Pt₂CoFe₅ (No. 139), neutral antisite Fe on the Pt sublattice, supercell size: 32 atoms, reference: pure elements | PBEsol | formation energy: 1.02 eV
Al₂Ni₂Y (100) surface (No. 139), 5.9 Å thick layer | HSE06 | density of states within about 0.2 eV of the Fermi level: 0.457 states/eV per atom
BaSrLa2CoTe2O12 (R3) | MACE-MPA-0 (machine-learned potential) | volume: 13.8 Å³/atom
Sb₂Te₅ (No. 12), two-dimensional (2D) nanosheet, 3L | rVV10 | calculated smallest direct gap: 0.521 eV
SrLa2S2F4 (I4/mmm), Ba substituting for La, 1 in 10 | PBEsol | calculated widest gap near the Fermi level: 1.775 eV | calculated gap between filled and empty levels: 0.000 eV
Cd2HgS2Te (I-4m2), (100) surface, 8.6 Å film | sX-LDA | calculated band gap: 1.30 eV
Sn₃RhRu₂U₃ (No. 174) | PBEsol+SOC | net magnetic moment: 0.45 μB/atom
NiAs-type MgTe (No. 194), substitutional Si on the Mg site, doped with 12.5% silicon | GLLB-SC | calculated widest gap near the Fermi level: 2.039 eV | calculated gap between filled and empty levels: 2.039 eV; vs lab value: undoped MgTe (phase not stated): band gap 3.49 eV
TaCs₂Br₃ClI₂ (No. 42) | HSE06 (remark: doubtful: a missing or small moment may come from starting with too little spin, or none) | calculated band gap: 0.00 eV
Ru₅Zr₄Sc (No. 123) | PBEsol | density of states within about 0.2 eV of the Fermi level: 0.291 states/eV per atom | shear modulus (Hill average): 84.70 GPa | Young's modulus (Hill average): 221.0 GPa | elastic constant C11: 348.8 GPa | elastic constant C12: 111.8 GPa | elastic constant C13: 107.0 GPa
ordered InTe₀.₅Se₀.₅ (No. 164), two-dimensional (2D) nanosheet, layer number N = 1 | rMS-RPBEl (remark: doubtful: it includes the strain energy of another functional's geometry) | formation energy: -0.41 eV/atom
2H-NbSe2 (P63/mmc), Mo substituting for Nb, 1 in 8 | r²SCAN+rVV10 | lattice constant a: 3.448 Å | lattice constant c: 12.95 Å | mean distance from the doped site to its 6 nearest neighbours: 2.557 Å | change in volume per atom: -1.183 %
Zr₃Hf₃CN₃ (No. 8), substitutional Ta on the Hf site (next to 3 N), site fraction 1/9 | r²SCAN | density of states within about 0.4 eV of the Fermi level: 0.411 states/eV per atom
AlAuNiHf (101̄0) surface (No. 164), 7.3 Å thick layer | TM (remark: doubtful: it includes the strain energy of another functional's geometry) | surface energy: 2.50 J/m2
BiNi₂SbO₈ (No. 44) | r²SCAN | formation energy: -1.11 eV/atom
fluorite-type HgF₂, substitutional Zn on the Hg site, site fraction 1/16 | HSEsol | calculated widest gap near the Fermi level: 2.762 eV | calculated gap between filled and empty levels: 2.762 eV
CuZrGeAs (100) surface (No. 129), 9.2 Å thick layer | HSE06 | density of states within about 0.2 eV of the Fermi level: 0.290 states/eV per atom
PbCaGeO₄ (No. 43) | PBEsol0 | volume: 14.6 Å³/atom
ZnAu₂Hf (110) surface (No. 225), 4.6 Å thick layer | PBEsol | surface energy: 1.32 J/m2
SnZrS₄ (No. 12), two-dimensional (2D) nanosheet, 2L | HISS | electron affinity: 5.21 eV
Ni₂RhIr (100) surface (No. 119), 7.2 Å thick layer | r²SCAN | work function: 5.18 eV
montroydite (HgO) (No. 62) | rev-vdW-DF2 | volume: 16.7 Å³/atom; vs lab value: volume 16.07 Å³/atom (diffraction)
Ta₂SrO₆ (No. 123) | r²SCAN | calculated widest gap near the Fermi level: 2.658 eV | calculated gap between filled and empty levels: 2.658 eV; vs lab value: Ta2SrO6 (orthorhombic, Pnma): band gap 4.4 eV
Cs2GeSe4 (P-1), neutral Cs vacancy (site 2 of 2), 28-atom cell | r²SCAN | mean outward shift of the defect site's first shell of neighbours: 0.044 Å | largest shift of a host atom: 0.166 Å
Al₃Ni₄Hf (No. 166), substitutional Pb on the Al site (8-fold site), site fraction 1/12 | r²SCAN | substitution energy: 2.76 eV
ZrTi2VN4 (R-3m), S substituting for N (next to 3 Ti and 3 Zr), 1 in 16 | PET-OMat-S (machine-learned potential) | substitution energy: 2.68 eV
Sn6SSe5 (C2/m), (010) surface, 12.6 Å film | LDA | electron affinity: 4.10 eV
CuAcTeO₆ (112̄0) surface (No. 149), 10.4 Å thick layer | r²SCAN+D3(BJ) | largest spin moment on one atom: 1.017 μB
MoP, (110)-cut slab, around 8 angstroms thick, outermost phosphorus swapped out for nitrogen | PBEsol | work function: 3.93 eV
YMnRuC2 (I-4m2) | PBEsol+DMFT | largest lasting moment of a d shell in the paramagnet: 0.516 μB | largest instantaneous moment of a d shell: 1.948 μB
Ir₄La₂GeAs₃ (No. 115), substitutional Ga on the Ge site, site fraction 1/4 | HSE06 | substitution energy: 0.09 eV
Sn₂RhLa (No. 166), substitutional Pd on the Rh site, site fraction 1/8 | SevenNet-l3i5 (machine-learned potential) | substitution energy: -0.04 eV